First-principles data

formula, space group, system, theory, result, expt.
GaAlIn4P4As2, P2, "silicon substitutional on arsenic (SiAs), site fraction 1/4", PBEsol, lattice constant a 5.743 Å; lattice constant b 5.746 Å; lattice constant c 9.298 Å; mean distance from the doped site to its 4 nearest neighbours 2.558 Å; change in volume per atom -0.334 %, -
clinopyroxene MgGeO3, C2/c, -, PBEsol, lattice constant a 9.604 Å; lattice constant b 8.935 Å; lattice constant c 5.172 Å; density 4.415 g/cm³; mean distance to the nearest neighbour 1.805 Å; β of the conventional cell 100.7 °, "a = 9.604, b = 8.937, c = 5.16 Å (298 K, X-ray powder diffraction, on the paper's own axes); MgGeO3 (ilmenite, R-3): density = 4.97 g/cm³"
ZnCdMg2O4, Pm, "bismuth substitutional on magnesium (BiMg) (site 2 of 2), x_Bi = 12.5%", PBEsol, lattice constant a 5.357 Å; lattice constant b 3.381 Å; lattice constant c 5.924 Å; mean distance from the doped site to its 4 nearest neighbours 2.260 Å; change in volume per atom 4.020 %, -
HfTe2, Fd-3m, "indium substitutional on hafnium (InHf), site fraction 1/16", r2SCAN, lattice constant a 11.56 Å; mean distance from the doped site to its 6 nearest neighbours 2.992 Å; change in volume per atom 0.687 %, -
Pd2KO3, R-3m, -, PBEsol, lattice constant a 6.128 Å; lattice constant c 18.19 Å, "a = 6.073, c = 18.777 Å (powder X-ray diffraction)"
Pb2HfBa3O9, P4/mmm, -, r2SCAN, lattice constant a 4.250 Å; lattice constant c 12.74 Å, -
MoWTe4, -, atomically thin sheet, PBEsol, lattice constant a 3.412 Å; lattice constant b 6.259 Å; height between the outermost atoms 4.131 Å, -
Pd2GeSi, Pmn2_1, -, PBEsol, lattice constant a 3.433 Å; lattice constant b 5.731 Å; lattice constant c 6.171 Å; density 8.576 g/cm³; mean distance to the nearest neighbour 2.466 Å; shortest distance between two atoms 2.425 Å, -
orthorhombic Sb2Se3, Pnma, -, rVV10, lattice constant a 12.12 Å; lattice constant b 4.085 Å; lattice constant c 11.65 Å; density 5.529 g/cm³; mean distance to the nearest neighbour 2.717 Å; mean spacing of the layers 6.062 Å, "a = 11.77, b = 3.962, c = 11.62 Å (diffraction, on the paper's own axes), density = 5.81 g/cm³ (orthorhombic, 298 K)"
zeta-Nb2O5, -, "tungsten substitutional on niobium (WNb), site fraction 1/8", PBE, lattice constant a 12.92 Å; lattice constant b 4.941 Å; lattice constant c 5.597 Å; mean distance from the doped site to its 6 nearest neighbours 1.972 Å; change in volume per atom -0.257 %, -
WMoSeTe3, P3m1, -, rev-vdW-DF2, lattice constant a 3.474 Å; lattice constant c 13.84 Å; density 8.512 g/cm³; mean distance to the nearest neighbour 2.674 Å; mean distance from Te to its 3 nearest neighbours 2.725 Å, -
Ti3NiCu2S8, R-3m, -, PBE, lattice constant a 6.990 Å; lattice constant c 17.50 Å, -